First-principles data

Experimentally, CuTaN2 (R-3m) has a volume of 12.38 Å³/atom (293 K, diffraction).
Q: What does B3LYP give for delafossite copper tantalum nitride (space group R3̄m, rhombohedral)?
A: The volume per atom is 13 Å^3/atom.

Task: estimate the r²SCAN result for the chromium silicide Cr₄Si₃ (space group P2, monoclinic).
Answer: volume per atom 12 Å^3/atom